crystal  symmetry  system  theory  remark  result  lab value
rhombohedral CdZn4Se5  R3m  (0001) in-plane biaxial strain of -1.5%, no out-of-plane cell relaxation  DFT-PBEsol  -  effective mass of electrons 0.09 m₀  -
Sn2GeMgO4  -  two-dimensional crystal  r²SCAN+rVV10  -  calculated energy gap 2.71 eV  -
tetragonal Ge2CO2  I-4m2  (001) in-plane biaxial strain of -2.4%, no out-of-plane cell relaxation  HSE06@PBE  -  calculated minimum vertical band gap 2.909 eV  -
V2TaNbO8  Pm  no spin  DFT (LDA)  doubtful  energy difference E − EFM (reference initialized as FM) 141.8 meV per V atom  -
stishovite (SiO2)  -  under uniaxial strain of +3% in the [100] direction, other dimensions fixed  DFT-PBE  -  calculated energy gap 4.85 eV  unstrained SiO2 (P42/mnm): optical gap 8.75 eV (single crystal, 290 K, optical absorption threshold)
ZrWO5  I4mm  at 6 GPa  DFT-PBEsol  -  relative volume change -4.542 %  -
orthorhombic PbZnTe2  Pmn2_1  -  rev-vdW-DF2  -  calculated energy gap 0.57 eV  -
orthorhombic CdSnMgO3  Pmm2  external pressure of 12 GPa  DFT (r2SCAN)  -  effective mass of electrons 0.21 m₀  -
SrAl2TiO6  P4/mmm  -  revTPSS  doubtful: it includes the strain energy of another functional's geometry  formation enthalpy -2.70 eV/atom  -
orthorhombic Au2AgGe  Amm2  in the Au2AgSn lattice  DFT-PBEsol  -  calculated energy gap 0.00 eV  -
MoSSe  P-3m1  +4.5% uniaxial strain along [0001], other dimensions held  GW (G0W0@LDA)  doubtful  calculated minimum vertical band gap 1.053 eV  -
trigonal Ta2Re2SeTe7  P3m1  -  r²SCAN+rVV10  -  formation enthalpy -0.14 eV/atom  -
monoclinic Ge3Sn3N8  Pm  -  optB88-vdW  doubtful: the gap is so narrow that the bands may be inverted  harmonic mean of the directional hole effective masses 1.386 m₀  -
hexagonal SnGe3Br8  P-6m2  -  HSE06@PBE  -  calculated minimum vertical band gap 2.917 eV  -
Ta3AlC2 MAX phase  -  -  PW91  -  density of states within about 0.4 eV of the Fermi energy 0.207 states/eV per atom  -
Fe3Co2Ni  P-3m1  -  EAM (force field)  -  mean atomic volume 11.4 Å3/atom  -
monoclinic KSbSe2  P2/c  -1.5% biaxial strain parallel to (100)  DFT-PBE  -  longest Sb bond length in the first coordination shell 2.932 Å; εzz (z normal to the (100) plane) 1.117 %  -
tetragonal MnFe2Pt9  P4/mmm  -  DFT-PBEsol  doubtful: it includes the strain energy of another functional's geometry  formation enthalpy -0.20 eV/atom  -
monoclinic Pt2PdNiSi4  Pm  +2.4% biaxial strain parallel to (100)  DFT-PBE  -  density of states within about 0.2 eV of the Fermi energy 0.336 states/eV per atom; E_strain 14.15 meV per atom; mean in-plane stress (negative in compression) 6.168 GPa  -
TaZrN2  P3m1  on the lattice of TaNbN2  DFT-PBE  -  ⟨dNN⟩ 2.010 Å; ⟨d⟩ from the Zr site to its 4 NNs 2.110 Å  -
orthorhombic NbTiO4  Cmmm  -  DFT-PBEsol  -  calculated energy gap 0.00 eV  -
tetragonal HfZrO4  P-4m2  external pressure of 16 GPa  DFT-PBEsol  -  a 3.503 Å; c lattice constant 4.996 Å; D_calc 9.038 g/cm^3; ⟨dNN⟩ 2.065 Å; smallest first-neighbour distance of oxygen 2.059 Å; longest O bond length in the first coordination shell 2.070 Å  -
hexagonal HfTiN2  P-6m2  -  PET-MAD-S 1.6 (machine-learned potential)  -  C44 154.0 GPa; Voigt-Reuss-Hill Poisson ratio ν_VRH 0.183; aggregate compressional wave velocity VP 6.950 km s⁻¹; shear sound speed (polycrystalline) 4.331 km s⁻¹; Debye characteristic temperature from elastic data 648.5 K  -
orthorhombic SiC3  Imm2  under uniaxial strain of +3% in the [100] direction, other dimensions fixed  GFN1-xTB (tight binding)  -  harmonic mean of the directional hole effective masses 1.052 m₀; E_strain 12.52 meV per atom; uniaxial stress (tension positive) 15.52 GPa  -
Al4As3Sb  Pmm2  -2.4% biaxial strain in the (100) plane  GW (G0W0@PBE)  -  calculated energy gap 1.44 eV  -
orthorhombic TlGaPAs  Pmm2  -  DFT (LDA)  -  calculated energy gap 0.00 eV  -
trigonal TiVS2Se2  P3m1  -  PBE+D3(BJ)  -  mean atomic volume 18.8 Å3/atom  -
rhombohedral Li2HfMoO6  R3  +1.6% biaxial strain parallel to (0001)  GW (G0W0@PBE)  -  calculated energy gap 4.88 eV  -
orthorhombic Mg2Co3Ni3C2  Pmmm  -  DFT (LDA)  -  D_calc 6.895 g/cm^3; ⟨dNN⟩ 1.999 Å; a 3.710 Å; lattice parameter b 3.758 Å; c lattice constant 7.350 Å  -
trigonal Rh3Si2  P-3m1  -  MACE-MPA-0 (machine-learned potential)  -  mean atomic volume 14.1 Å3/atom  -
tetragonal TaIrCoAl  P4mm  -  DFT-PBEsol  -  density of states within about 0.2 eV of the Fermi energy 0.613 states/eV per atom; average Fermi velocity 4.472 10⁵ m/s; modulus of rigidity (Hill average) 115.0 GPa; polycrystalline Young's modulus (Hill) 298.0 GPa; C11 399.5 GPa; C12 149.9 GPa  -
orthorhombic ZrCrCu6  Pmm2  -  MACE-MPA-0 (machine-learned potential)  without LO-TO splitting  highest-frequency Γ mode without LO–TO splitting 225 cm^-1  -